We ran PBEsol on MgSiO₃ (space group C2/m) and found that its electron effective mass m* is 0.42 mₑ. When chalcopyrite ZnGeP₂(110) surface (7.8-Å-thick slab) is calculated with PBE, the surface formation energy is 0.7 J/m^2. We ran PBE on O substituting for N in δ′-NbN (space group P63/mmc) (1 in 18) and found that its D(E) averaged from about 0.4 eV below to about 0.4 eV above E_F is 0.189 states/eV per atom. When a neutral Ta vacancy in TaNbC (space group P3m1) (27-atom cell, from the pure elements) is calculated with PBEsol, the formation energy is 5.3 eV. We ran LDA on Sn3Se2S4 (space group P-1) and found that its hole effective mass m_h* harmonically averaged over directions is 0.619 mₑ. We ran r2SCAN on InAl₂BSb₄ (space group R3m) and found that its D(E) averaged from about 0.2 eV below to about 0.2 eV above E_F is 0.052 states/eV per atom. Measurements on BaMg2Bi2 (P-3m1) find a = 4.86, c = 8.22 Å (diffraction). When BaMg₂Bi₂ (space group P3̄m1) is calculated with PBE, the a-axis lattice constant is 4.914 angstrom and the unit-cell edge length c is 8.310 angstrom. When orthorhombic Ni₂Si(010) surface (3.7-Å-thick slab) is calculated with PBE (remark: doubtful: it includes the strain energy of another functional's geometry), the surface formation energy is 1.9 J/m^2. When W₃Ge₂Si₄(100) surface (space group Fmm2) (6.9-Å-thick slab) is calculated with PBEsol, the surface formation energy is 2.3 J/m^2. We ran PBE+D3(BJ) on a 2D sheet of WMo₂ReS₈ (space group Pm) (1L) and found that its mean nearest-neighbour (NN) spacing is 2.401 angstrom, its out-of-plane distance between the outermost atoms is 3.169 angstrom, its a-axis lattice constant is 3.162 angstrom and its lattice parameter b is 10.87 angstrom. When ordered Al₀.₇₅In₀.₂₅N(010) surface (space group Cm) (6.4-Å-thick slab) is calculated with r2SCAN, the surface formation energy is 2.0 J/m^2. When Ru₄Cu₃Al₃(100) surface (space group C2/m) (21.8-Å-thick slab) is calculated with LDA (remark: doubtful: it includes the strain energy of another functional's geometry), the surface formation energy is 1.8 J/m^2.